First-principles data

When NbTi3O8 (C2/m) (-3% biaxial strain in the (001) plane) is calculated with DFT-PBEsol, the a-axis lattice constant is 9.032 Å, the length of lattice vector b is 5.751 Å, the length of lattice vector c is 4.826 Å, the density is 4.829 g/cm³, the mean NN distance is 1.947 Å and the min. Ti–1NN distance is 1.938 Å. When monoclinic InGa<sub>2</sub>Al<sub>3</sub>N<sub>6</sub> (indium gallium aluminum nitride) (Cm, #8) (-0.5% uniaxial strain parallel to [001]) is calculated with DFT-r2SCAN, the a-axis lattice constant is 16.71 Å, the length of lattice vector b is 3.194 Å, the length of lattice vector c is 5.167 Å, the density is 5.049 g/cm³, the mean NN distance is 1.910 Å and the min. N–1NN distance is 1.847 Å. We ran DFT-PBEsol on monoclinic Al<sub>4</sub>SbPAs<sub>2</sub> (Pm, #6) (+0.75% uniaxial strain parallel to [001]) and found that its a-axis lattice constant is 7.044 Å, its length of lattice vector b is 4.054 Å, its length of lattice vector c is 7.097 Å, its density is 3.574 g/cm³, its mean NN distance is 2.452 Å and its min. As–1NN distance is 2.452 Å. When trigonal LaBiAl<sub>2</sub>O<sub>6</sub> (lanthanum bismuth aluminum oxide) (P-3m1, #164) is calculated with DFT-PBEsol, the a-axis lattice constant is 3.615 Å, the length of lattice vector c is 11.57 Å, the density is 6.310 g/cm³ and the mean NN distance is 1.962 Å. We ran DFT (LDA) on RuFeCoSi (F-43m) and found that its a-axis lattice constant is 5.664 Å, its density is 8.916 g/cm³ and its mean NN distance is 2.453 Å. As measured, RuFeCoSi (F-43m) has a = 5.77 Å (powder X-ray diffraction). We ran DFT-PBEsol on TaVO5 (P21/m) and found that its a-axis lattice constant is 3.896 Å, its length of lattice vector b is 3.717 Å, its length of lattice vector c is 12.38 Å, its density is 5.778 g/cm³, its mean NN distance is 1.802 Å and its β angle of the conventional unit cell is 90.06 deg. When monoclinic Sc<sub>3</sub>In<sub>2</sub>N<sub>5</sub> (scandium indium nitride) (C2/m, #12) (-0.75% uniaxial strain parallel to [001]) is calculated with DFT-PBE, the a-axis lattice constant is 10.68 Å, the length of lattice vector b is 3.265 Å, the length of lattice vector c is 7.897 Å, the density is 5.999 g/cm³, the mean NN distance is 2.251 Å and the min. N–1NN distance is 2.226 Å. We ran r2SCAN+D3(BJ) on trigonal W<sub>2</sub>MoS<sub>6</sub> (tungsten molybdenum sulfide) (P3m1, #156) (+1.5% isotropic strain within the (0001) plane) and found that its a-axis lattice constant is 3.217 Å, its length of lattice vector c is 18.40 Å, its density is 6.603 g/cm³, its mean NN distance is 2.414 Å, its min. S–1NN distance is 2.411 Å and its longest S–neighbour distance in the first coordination sphere is 2.415 Å.